Simulation summary

Formula; Space group; Case; experiment; Functional; Remark; Result
HfZrN2O; #107; -; -; DD-r2SCANH; -; calculated band gap Eg 3.39 eV
GaAl3P3Sb; #8; -; -; DFT-PBEsol; -; minimum optical phonon frequency ω_min at the Γ point (imaginary modes negative) 54.88 cm⁻¹
ordered Hf0.25Zr0.75O2; #10; -; -; GAM; without LO-TO splitting; ω_max(Γ) 746 cm⁻¹
Ba3Bi4O9; #155; -; -; MACE-MPA-0 (machine-learned potential); -; "isotropic shear modulus μ (Hill approximation) 17.29 GPa; Hill-averaged Young's modulus 43.22 GPa; Poisson's ratio (Voigt–Reuss–Hill average) 0.250; polycrystalline longitudinal elastic wave velocity vl 2.769 km s⁻¹; polycrystalline transverse sound velocity 1.599 km s⁻¹; elastic Debye temperature θD 190.5 K"
Ba2PdCuP2; #187; -; -; r2SCAN+rVV10; -; E_form -0.99 eV per atom
Cu2InBSe4; #82; -; -; DFT-r2SCAN; -; E_form -0.34 eV per atom
Y3Sc2Al2N7; R-3m; -; -; DFT-r2SCAN; -; E_form -1.70 eV per atom
VRh; #63; -; VRh (P4/mmm): volume 13.58 Å³/atom (diffraction); DFT-HSE06; -; V/N 13.2 Å³ per atom
BaSr2CaTe4; #10; (100) biaxial strain, ε = +0.5%; -; PET-OMAD-S+D3(BJ) (machine-learned potential); -; "E_strain 0.300 meV atom⁻¹; direction-averaged in-plane stress σip (positive for tension) 0.271 GPa"
MoPt2Au2; P-3m1; -; -; DFT-PBEsol; -; V/N 15.8 Å³ per atom
Li2SiS3; #36; P = 8 GPa; -; DFT-HSE06; -; calculated direct gap Eg,dir 4.394 eV
MgBe4SSe4; #119; -; -; EV93; -; calculated direct gap Eg,dir 3.171 eV
PbBi2TiO6; #146; -; -; DFT-r2SCAN; without LO-TO splitting; ω_max(Γ) 619 cm⁻¹
RuHCl6; C2/m; at 2 GPa; -; v2-sregTM; -; calculated band gap Eg 0.50 eV
Hf4W; #87; -; -; DFT-PBEsol; -; "a-axis lattice constant 7.734 Å; unit cell dimension c 3.377 Å; crystal density 14.76 g cm⁻³; ⟨dNN⟩ 2.806 Å"
HfTiRuN3; #107; -; -; DFT-r2SCAN; -; (ρλ)_c 79.22 10⁻¹⁶ Ω m²
Ta2NbGeSi5; #5; -; -; DFT-r2SCAN; -; "crystal density 8.371 g cm⁻³; ⟨dNN⟩ 2.568 Å; a-axis lattice constant 4.811 Å; b 8.348 Å; unit cell dimension c 6.597 Å; β (conventional cell) 90.08 deg"
La2Ti2GeO9; #12; -; -; DFT-HSE06; -; V/N 12.8 Å³ per atom
LiBa4AgC2O10; #121; -; -; r2SCAN+D3(BJ); -; "mean high-frequency relative permittivity 3.645; polarization-averaged long-wavelength refractive index 1.909; birefringence n∥ − n⊥ relative to the optic axis -0.099"
LuDyO4; #8; -; -; DFT-HSE06; -; largest single-site spin moment (m_max) 4.925 μB
KAgZn3O4; #8; (010) biaxial strain, ε = +1.6%; -; DFT-PBEsol; -; "E_strain 3.151 meV atom⁻¹; direction-averaged in-plane stress σip (positive for tension) 2.325 GPa"
Y2ZrN2; #166; -; -; rVV10; -; V/N 17.3 Å³ per atom
AgSnGaF6; P3; +3% biaxial strain in the (0001) plane, other dimensions held; -; DFT-PBEsol; -; "E_strain 6.932 meV atom⁻¹; direction-averaged in-plane stress σip (positive for tension) 2.483 GPa"
Cu2GeSTe2; #44; ε_[001] = +3%, uniaxial; -; DFT-PBEsol; -; minimum optical phonon frequency ω_min at the Γ point (imaginary modes negative) 51.82 cm⁻¹